Ba2HfPbO6 [No. 123] was studied in GGA-PBEsol (remark: doubtful: it includes the strain energy of another functional's geometry), where its formation enthalpy equals -2.65 eV/atom.
Within HSE06@PBE, Ga3Al4P2As5 [Cm] is found to have a calculated band gap E_g of 2.07 eV.
Within GGA-PBE, TiFe3 [No. 123] (remark: doubtful) is found to have an atomic volume of 12.3 A^3/atom.
InGaAl2Sb4 [No. 8] (+0.5% strain applied along the [001] axis) was studied in PBE+D3, where its calculated E_g^dir equals 0.436 eV.
rock-salt PbSe [Fm-3m] (-0.8% uniaxial strain along [110]) was studied in GGA-PBEsol, where its strain energy per atom equals 0.329 meV/atom and its uniaxial normal stress (compression negative) equals -0.452 GPa.
Within GGA-PBE, InGaAl4Sb6 [No. 156] (under biaxial strain of +1.6% in the (0001) plane) is found to have a strain energy per atom of 4.836 meV/atom and a mean biaxial stress (tension positive) of 1.541 GPa.
Within GGA-PBE, MgTi11Si8 [No. 83] (under biaxial strain of +1.6% in the (001) plane) is found to have a D(E) averaged from about 0.4 eV below to about 0.4 eV above E_F of 0.746 states/eV per atom, a strain energy per atom of 5.178 meV/atom and a mean biaxial stress (tension positive) of 3.649 GPa.
Within LDA, cesium lead tribromide [No. 140] (remark: doubtful: it includes the strain energy of another functional's geometry) is found to have a total energy with respect to the Pnma structure of 19.91 meV/atom.
A two-dimensional crystal of InScSTe2 was studied in GGA-PBEsol, where its formation enthalpy equals -0.88 eV/atom.
Pt3Pb2TeS [R3m] (-1.5% biaxial strain in the (0001) plane) was studied in GGA-PBEsol, where its D(E) averaged from about 0.2 eV below to about 0.2 eV above E_F equals 0.298 states/eV per atom.
Within GGA-PBE, K2Ni5Sn3 [I4/mmm] is found to have an atomic volume of 21.1 A^3/atom.
CaMgTe2Se8 [No. 82] was studied in AM05 (remark: doubtful: it includes the strain energy of another functional's geometry), where its formation enthalpy equals -0.28 eV/atom.
Zr3Ge2SiN8 [Pm] was studied in GGA-PBEsol (remark: doubtful), where its hole effective mass (harmonic mean over directions) equals 1.414 m_0.
Within MACE-MPA-0 (machine-learned potential), Hg2MgTe3 [No. 156] is found to have a bulk modulus B of 35 GPa.
SiGe [No. 164] was studied in LDA (remark: doubtful: it includes the strain energy of another functional's geometry), where its formation enthalpy equals 0.03 eV/atom.
In2SbBi [No. 160] (under biaxial strain of +1.6% in the (0001) plane) was studied in PET-OMAD-S (machine-learned potential), where its atomic volume equals 37.0 A^3/atom.
Within GGA-PBE, AuAlSn2 [No. 164] (keeping the AuInSn2 lattice) is found to have a D(E) averaged from about 0.2 eV below to about 0.2 eV above E_F of 0.398 states/eV per atom and a mean carrier speed at the Fermi energy of 9.362 10⁵ m/s.
Within GGA-PBEsol, SrSnO2 [P4mm] (on the lattice of BaSnO2) is found to have a mean NN distance of 2.296 Å and a mean bond length between the Sr site and its 4 nearest neighbours of 2.471 Å.
rock-salt nickel monoxide was studied in rev-vdW-DF2 (remark: not the ground state), where its atomic volume equals 8.9 A^3/atom. Experiment gives it a volume of 9.11 Å³/atom (diffraction).
Within GGA-PBEsol, Na4Br3Cl [No. 221] (under biaxial strain of -1% in the (001) plane) is found to have a hole effective mass (harmonic mean over directions) of 0.988 m_0, a strain energy per atom of 1.315 meV/atom and a mean biaxial stress (tension positive) of -0.586 GPa.
Within GGA-PBE, face-centered cubic copper ((001) plane strained biaxially by +1.6%, remaining dimensions unchanged) (remark: doubtful) is found to have a strain energy per atom of 5.373 meV/atom.
Cr3MnTe4 [No. 10] was studied in WC, where its D(E) averaged from about 0.2 eV below to about 0.2 eV above E_F equals 0.619 states/eV per atom, its spin polarisation near the Fermi level equals 16.47 % and its largest atomic spin magnetic moment equals 3.628 μB.
SnSiC2 [P63mc] (-2.4% biaxial strain in the (0001) plane) was studied in PET-OMAD-S+D3(BJ) (machine-learned potential), where its strain energy per atom equals 18.81 meV/atom and its mean biaxial stress (tension positive) equals -10.37 GPa.
Within HSE06@PBE, CaBaZr2O6 [No. 123] (keeping the CaPbZr2O6 lattice) is found to have a calculated E_g^dir of 5.474 eV.
cadmium(II) iodide [No. 137] (keeping the HgI2 lattice) was studied in rVV10, where its second-order elastic constant C13 equals 14.14 GPa, its second-order elastic constant C33 equals 19.11 GPa, its second-order elastic constant C44 equals 8.54 GPa and its isotropic Poisson ratio (VRH) equals 0.338. In experiments on unstrained CdI2 (CdI2 type, P-3m1), the Poisson's ratio is 0.305 (298 K, Hill average of single-crystal elastic constants, Brillouin scattering).
Within SevenNet-0 (machine-learned potential), WMoN2 [No. 156] is found to have an atomic volume of 10.3 A^3/atom.
WMoO6 [No. 85] was studied in GGA-PBE, where its min. optical phonon freq. at Γ (imag. as negative) equals -204.5 1/cm.
Hf3S4Se2 [P-3m1] (-1% biaxial strain in the (0001) plane) was studied in rev-vdW-DF2, where its min. optical phonon freq. at Γ (imag. as negative) equals 20.32 1/cm.
Within GGA-PBEsol, lead zirconium oxide [No. 99] is found to have an effective mass of electrons of 0.33 m_0.
Within LDA, InGaN2 [P-4m2] (+4.5% uniaxial strain along [001], other dimensions held) is found to have a min. optical phonon freq. at Γ (imag. as negative) of 143.5 1/cm.
CoCu [No. 8] was studied in GGA-PBE, where its a equals 11.08 Å, its lattice parameter b equals 2.520 Å, its length of lattice vector c equals 5.056 Å, its density ρ equals 8.877 g/cm^3, its mean NN distance equals 2.458 Å and its lattice parameter β (conventional cell) equals 103.2 °.
BiInS2Te [No. 44] (under 4 GPa) was studied in GGA-PBE, where its density ρ equals 6.225 g/cm^3, its mean NN distance equals 2.625 Å, its minimum first-shell distance around S equals 2.513 Å, its distance from sulfur to the furthest atom in its first coordination sphere equals 2.620 Å and its volume change equals -29.92 %.